GGA-PBE run on CoRh [#166] finished: lattice constant a = 2.643 Å, lattice constant c = 12.71 Å, density = 10.48 g/cm³, mean distance to the nearest neighbour = 2.611 Å, shortest distance from Rh to another atom = 2.611 Å
GGA-PBEsol run on ordered Zr0.6Ti0.4O2 [#12] finished: lattice constant a = 12.20 Å, lattice constant b = 3.493 Å, lattice constant c = 8.440 Å, density = 5.652 g/cm³, mean distance to the nearest neighbour = 2.037 Å, β of the conventional cell = 120.2 °
GGA-PBEsol run on Cd3O10Se3 [#4], -4.5% equibiaxial strain in (010) finished: lattice constant a = 8.014 Å, lattice constant b = 5.569 Å, lattice constant c = 10.26 Å, density = 5.622 g/cm³, mean distance to the nearest neighbour = 1.795 Å, shortest distance from O to its first shell of neighbours = 1.654 Å [experimental value: Cd3O10Se3 (P21): a = 8.303, b = 5.338, c = 10.848 Å (diffraction, on the paper's own axes)]
r²SCAN run on ordered In0.75Ga0.25As [#160] finished: lattice constant a = 4.244 Å, lattice constant c = 41.67 Å, density = 5.472 g/cm³, mean distance to the nearest neighbour = 2.571 Å
GGA-PBEsol run on CrF5Ga [#71], +1.5% equibiaxial strain in (010) finished: lattice constant a = 3.804 Å, lattice constant b = 6.219 Å, lattice constant c = 7.757 Å, density = 3.922 g/cm³, mean distance to the nearest neighbour = 1.911 Å, shortest distance from Ga to its first shell of neighbours = 1.892 Å
r²SCAN run on ordered ZnS0.75Te0.25 [#8] finished: lattice constant a = 14.60 Å, lattice constant b = 3.944 Å, lattice constant c = 6.799 Å, density = 4.649 g/cm³, mean distance to the nearest neighbour = 2.376 Å, β of the conventional cell = 117.7 °
GGA-PBEsol run on Fe2OSe [#65], -1% equibiaxial strain in (001) finished: lattice constant a = 5.369 Å, lattice constant b = 5.385 Å, lattice constant c = 3.636 Å, density = 6.529 g/cm³, mean distance to the nearest neighbour = 2.083 Å, shortest distance from Fe to its first shell of neighbours = 1.901 Å
GGA-PBE run on Fe2MnPt [#25], uniaxial strain ε = +1.5% along [010] finished: lattice constant a = 3.036 Å, lattice constant b = 4.228 Å, lattice constant c = 8.408 Å, density = 11.13 g/cm³, mean distance to the nearest neighbour = 2.561 Å, shortest distance from Fe to its first shell of neighbours = 2.505 Å
GGA-PBE run on ordered Ba0.5Ca0.5HfO3 [#123], 9 GPa finished: lattice constant a = 5.787 Å, lattice constant c = 4.087 Å, density = 7.649 g/cm³, mean distance to the nearest neighbour = 2.211 Å, shortest distance from O to its first shell of neighbours = 2.043 Å, longest distance from O to its first shell of neighbours = 2.046 Å
DFT-LDA run on Hg2Se4Sn [#82] finished: lattice constant a = 5.718 Å, lattice constant c = 11.38 Å, density = 7.461 g/cm³, mean distance to the nearest neighbour = 2.575 Å [experimental value: a = 5.78 Å (thiogallate (defect chalcopyrite)), density = 7.03 g/cm³ (thiogallate (defect chalcopyrite), directly measured density)]
GGA-PBEsol run on CHfN2Ti2 [#107], +2.4% equibiaxial strain in (001) finished: lattice constant a = 3.142 Å, lattice constant c = 13.01 Å, density = 8.125 g/cm³, mean distance to the nearest neighbour = 2.104 Å, shortest distance from Hf to its first shell of neighbours = 2.204 Å, longest distance from Hf to its first shell of neighbours = 2.222 Å
GGA-PBE run on ordered In0.5Ga0.5AlO3 [#8], uniaxial strain ε = -3% along [100] finished: lattice constant a = 11.88 Å, lattice constant b = 3.057 Å, lattice constant c = 6.181 Å, density = 5.133 g/cm³, mean distance to the nearest neighbour = 1.892 Å, shortest distance from Ga to its first shell of neighbours = 1.880 Å